First-principles data

At the PBE+SOC level, galena (PbS) (+3% biaxial strain in the (001) plane) shows a calculated band gap of 0.35 eV. In experiments on unstrained PbS (Fm-3m), the band gap is 0.41 eV (bulk). At the DFT (PBEsol) level, SiC (P63/mmc) shows a calculated band gap of 0.00 eV. Measurements on SiC (6H, P63mc) find a band gap of 3.02 eV. According to DFT (PBE), ZrWTi2Ge4 (I-4m2) has a calculated band gap of 0.00 eV. At the GW (G0W0 from PBE) level, brucite MgH2O2 (P-3m1) shows a calculated band gap of 7.47 eV. At the PBE0@PBE level, BeZnSe2 (R3m) shows a calculated band gap of 4.06 eV. According to DFT (PBEsol), AuGa2 (Fm-3m) (at 5 GPa) has a calculated band gap of 0.00 eV. Experimentally, AuGa2 (CaF2 type, Fm-3m) at ambient pressure has a band gap of 0 eV (a metal, no gap). At the DFT (PBE) level, Ca3MgS4 (Pm-3m) shows a calculated band gap of 1.91 eV. According to WC, NiOs3Al4 (Im-3m) has a calculated band gap of 0.00 eV. At the DFT (PBE) level, Ni3Sn (P63/mmc) shows a calculated band gap of 0.00 eV. When Ni3Sn (P63/mmc) is measured, the band gap is 0 eV (a metal, no gap). According to HSE06@PBE, rutile GeO2 (P42/mnm) (at 3 GPa) has a calculated band gap of 3.57 eV. In the lab, GeO2 (rutile, P42/mnm) at ambient pressure shows a band gap of 4.68 eV. According to AM05, 2H-AlP has a calculated band gap of 1.86 eV. As measured, AlP (F-43m) has a band gap of 2.45 eV (300 K). According to DFT (PBE), HfNb3C4 (Pm-3m) has a calculated band gap of 0.00 eV. According to hybrid DFT (HSE06), cubic Rb2S has a calculated band gap of 3.03 eV. At the PBE0@PBE level, Si2As2O (Cmc21) shows a calculated band gap of 2.31 eV. At the MS2 level, TiTaNbC3 (I4mm) shows a calculated band gap of 0.00 eV. According to PBE0@PBE, ordered ZnS0.5Se0.5 (P-4m2) (+1.5% biaxial strain in the (001) plane) has a calculated band gap of 3.43 eV. At the HSE06@PBE level, Ga2AlPAs2 (I-4m2) shows a calculated band gap of 2.10 eV. At the GW (G0W0 from PBE) level, ordered Si0.5Ge0.5 (Pmma) (-0.5% biaxial strain in the (001) plane) shows a calculated band gap of 0.79 eV. In the lab, Si0.5Ge0.5 (alloy, amorphous) shows an optical gap of 1.45 eV (film, hydrogenated a-Si,Ge:H, about 50 at.% Ge, glow discharge, Tauc plot). At the hybrid DFT (HSE06) level, anatase-type SnO2 (I41/amd) shows a calculated band gap of 3.29 eV. In the lab, SnO2 (phase not stated) shows a band gap of 3.6 eV (macroscopic bulk). According to PBEsol+D3, hexagonal InGaO3 (at 3 GPa) has a calculated band gap of 1.55 eV. Measurements on InGaO3 (β-Ga2O3 type, C2/m) at ambient pressure find a band gap of 3.3 eV (approximate). According to DFT (PBEsol), body-centered cubic V (+1.5% biaxial strain in the (110) plane, other dimensions held) has a calculated band gap of 0.00 eV. Experiment gives unstrained V (Im-3m) a band gap of 0 eV (a metal, no gap). At the HSE06@PBE level, Li3Sb (Fm-3m) (+1.6% biaxial strain in the (001) plane) shows a calculated band gap of 1.08 eV. Measurements on unstrained Li3Sb (β, Fm-3m) find a band gap of 1.25 eV. According to DFT (PBE), BaSi (Cmcm) (on the lattice of SrSi) has a calculated band gap of 0.00 eV. At the AM05 level, Pt (Fm-3m) shows a calculated band gap of 0.00 eV. Experiment gives Pt (Fm-3m) a band gap of 0 eV (a metal, no gap).